orthorhombic Ca2GaAl (Cmcm) / DFT-PBEsol / resistivity at 300 K 32.6 μΩ cm
TiNb2MoN4 (Pmm2) / DFT-r2SCAN / electron-phonon coupling constant λ 0.183 / electrons' mean free path at 300 K 11.98 nm
Li2YScI8 (C2/m) / r2SCAN+D3(BJ) (remark: doubtful) / mean electron effective mass 1.06 electron masses
Cu3Au-type Mn3Ge, -2.4% strain applied along the [001] axis / DFT (LDA) / density of states within about 0.2 eV of the Fermi level 1.554 states/eV per atom / mean Fermi velocity 1.388 10⁵ m/s / spin polarisation near the Fermi level -15.39 % / largest spin moment on one atom 2.203 μB [experiment: unstrained Mn3Ge (Pm-3m): ordered moment 0.87 μB (powder, for Mn, saturation magnetisation per Mn)]
tetragonal MgAg2GeSe4 (I-4), +1.6% strain applied along the [100] axis / B1WC / volume 25.1 Å³ per atom
KSePS (Cc) / PET-OMat-S (machine-learned potential) / formation energy -0.65 eV per atom
rhombohedral Na3WO3F3 (R3) / SOGGA11 / mean electron effective mass 4.24 electron masses
Mo3WN2 (Pmm2) / r2SCAN+SOC / volume 12.0 Å³ per atom
beta-NiMn, -0.8% strain applied along the [110] axis / rSCAN / density of states within about 0.2 eV of the Fermi level 0.548 states/eV per atom / mean Fermi velocity 4.120 10⁵ m/s / spin polarisation near the Fermi level -41.42 % / largest spin moment on one atom 3.842 μB
rhombohedral Sn7Si9 (R3m) / PET-OMAD-S (machine-learned potential) / formation energy 0.16 eV per atom
tetragonal Ag2TeI4 (I4/m) / GFN1-xTB (tight binding) / calculated smallest direct gap 2.582 eV
trigonal W4V2CN5 (P3m1) / PET-OMAD-S (machine-learned potential) / formation energy -0.52 eV per atom
monoclinic InSb3STe2Se3 (Cm) / GW (G0W0@HSE06) / calculated band gap 0.68 eV
monoclinic Cs2SrMg2S4 (C2/m), biaxially strained by +0.8% in the (001) plane / PBEsol+D3(BJ) / volume 27.7 Å³ per atom
orthorhombic PbGe5SiC (Pmm2) / BEEF-vdW / density of states within about 0.4 eV of the Fermi level 0.113 states/eV per atom
orthorhombic Sc3InY2N6 (Pmmm) / PET-MAD-S 1.6 (machine-learned potential) / bulk modulus 174 GPa
rock-salt CaTe (Fm-3m) / PBEsol0 / calculated band gap 2.87 eV [experiment: optical gap 4.1 eV]
rhombohedral NaPSe2 (R-3m) / DFT (LDA) / formation energy -0.42 eV per atom
monoclinic Y2CuGa3 (Cm) / DFT-PBEsol / density of states within about 0.2 eV of the Fermi level 0.639 states/eV per atom / shear modulus (Hill average) 57.94 GPa / Young's modulus (Hill average) 141.8 GPa / Drude plasma energy (mean over directions) 3.386 eV / resistivity times mean free path, ρλ (mean over directions) 16.93 10⁻¹⁶ Ω m² / Poisson's ratio (Hill average) 0.224
tetragonal CoNiAg4 (P4/mmm) / DFT-HSE06 (remark: doubtful) / formation energy 0.12 eV per atom
tetragonal NbCu3 (P4/mmm) / SG4 / formation energy 0.06 eV per atom
stannite Cu2CdSiTe4, -3% axial strain along [100] at fixed cross-section / PET-MAD-S 1.6 (machine-learned potential) (remark: without LO-TO splitting) / highest zone-center phonon frequency 359 cm⁻¹
tetragonal YTiCu2 (P4/mmm) / DFT (LDA) / density of states within about 0.2 eV of the Fermi level 1.403 states/eV per atom / mean Fermi velocity 2.059 10⁵ m/s / largest spin moment on one atom 0.001 μB
tetragonal Ni2CuGa (P4/mmm), in the unit cell of Pt2CuGa / DFT-r2SCAN / net magnetic moment 0.00 μB per atom